Simulation summary

Zr3TiN4 (P4/mmm, tetragonal), substitutional C on the N site (C_N) (next to 1 Ti and 5 Zr), 1 in every 16 substituted / DFT-PBEsol / density of states within about 0.4 eV of the Fermi level 0.359 states/eV per atom
CsCl-type iron rhodium / DFT-PBE / density of states within about 0.4 eV of the Fermi level 1.002 states/eV per atom / spin polarisation near the Fermi level -54.65 % / largest spin moment on one atom 3.104 μB; vs experiment: ordered moment 3.3 μB (for Fe, neutron diffraction)
MoN (P63/mmc) / DFT-PBE / density of states within about 0.4 eV of the Fermi level 0.421 states/eV per atom
NbMoN2 (P-6m2, hexagonal) / r²SCAN+SOC / density of states within about 0.4 eV of the Fermi level 0.398 states/eV per atom
MnFePd3Ni3 (P-4m2, tetragonal), neutral vacancy on the Mn sublattice (V_Mn), 32-atom supercell / DFT-PBEsol / density of states within about 0.4 eV of the Fermi level 0.833 states/eV per atom / spin polarisation near the Fermi level -34.40 % / net spin moment of the cell 34.54 μB / largest spin moment on one atom 3.694 μB
trinickel tetrasulfide (I41/amd, tetragonal), substitutional Mg on the Ni site (Mg_Ni) (6-fold site), 1 in every 12 substituted / DFT (r2SCAN) / density of states within about 0.4 eV of the Fermi level 0.516 states/eV per atom
tetragonal tungsten disilicide, substitutional Nb on the W site (Nb_W), +2% biaxial strain in the (001) plane, 1/9 doping / DFT (r2SCAN) / density of states within about 0.4 eV of the Fermi level 0.160 states/eV per atom
ZrTiSe4 (P2/m, monoclinic), substitutional Bi on the Zr site (Bi_Zr), +2.4% biaxial strain in the (100) plane, 1/4 doping / DFT (r2SCAN) / density of states within about 0.4 eV of the Fermi level 0.183 states/eV per atom
Ge5C (P3m1, trigonal) / GFN1-xTB (tight binding) / density of states within about 0.4 eV of the Fermi level 0.147 states/eV per atom
Fe2Ni (Immm, orthorhombic), neutral N interstitial defect (N_i), 27-atom supercell / DFT (r2SCAN) / density of states within about 0.4 eV of the Fermi level 0.667 states/eV per atom / spin polarisation near the Fermi level -53.35 % / net spin moment of the cell 54.63 μB / largest spin moment on one atom 2.876 μB
Ta3NbS8, Se substituting for S (next to 1 Nb and 2 Ta) in a sheet, 1 in 24 / DFT (r2SCAN) (remark: doubtful) / density of states within about 0.4 eV of the Fermi level 0.546 states/eV per atom
MgPtHgSi (P63mc), Al substituting for Hg, 1 in 8 / DFT (LDA) / density of states within about 0.4 eV of the Fermi level 0.358 states/eV per atom
TiMoSe4 (P-6m2, hexagonal) / DFT (r2SCAN) / density of states within about 0.4 eV of the Fermi level 0.282 states/eV per atom
Zr2Au (I4/mmm, tetragonal), substitutional Cu on the Au site (Cu_Au), 1 in every 9 substituted / DFT-PBE / density of states within about 0.4 eV of the Fermi level 0.695 states/eV per atom
Ti7WC4 (R3m) / DFT (r2SCAN) (remark: doubtful: the average over energy may be far from the value at the Fermi level itself, and can even change the other way) / density of states within about 0.4 eV of the Fermi level 0.585 states/eV per atom
PdSe2 (Pa-3), Cl substituting for Se, 12.5% Cl / DFT-PBE / density of states within about 0.4 eV of the Fermi level 0.545 states/eV per atom
RhPtO4 (Cmmm) / DFT-PBEsol / density of states within about 0.4 eV of the Fermi level 0.554 states/eV per atom
Mg2AgZn (Fm-3m), neutral Zn-on-Mg antisite, 32-atom cell / PBE+D3(BJ) / density of states within about 0.4 eV of the Fermi level 0.281 states/eV per atom
Hf2TiN3 (C2/m, monoclinic) / vdW-DF-cx / density of states within about 0.4 eV of the Fermi level 0.337 states/eV per atom
Ti3MoAl2N2 (P3m1, trigonal) / DFT-PBE / density of states within about 0.4 eV of the Fermi level 0.519 states/eV per atom
rock-salt TiN (Fm-3m), Pb substituting for Ti, 1 in 16 / LAK / density of states within about 0.4 eV of the Fermi level 0.368 states/eV per atom
Pd2Au (Immm, orthorhombic), neutral vacancy on the Au sublattice (V_Au), 27-atom supercell / rev-vdW-DF2 (remark: doubtful) / density of states within about 0.4 eV of the Fermi level 1.130 states/eV per atom
lithium aluminide (I41/amd, tetragonal), (001) biaxial strain, ε∥ = -0.75% / DFT (r2SCAN) (remark: doubtful: the k-mesh, or the interpolation on it, may be too coarse) / density of states within about 0.4 eV of the Fermi level 0.133 states/eV per atom
TaNbCN (Pmm2, orthorhombic), substitutional O on the N site (O_N), with 25% oxygen / DFT-PBE / density of states within about 0.4 eV of the Fermi level 0.450 states/eV per atom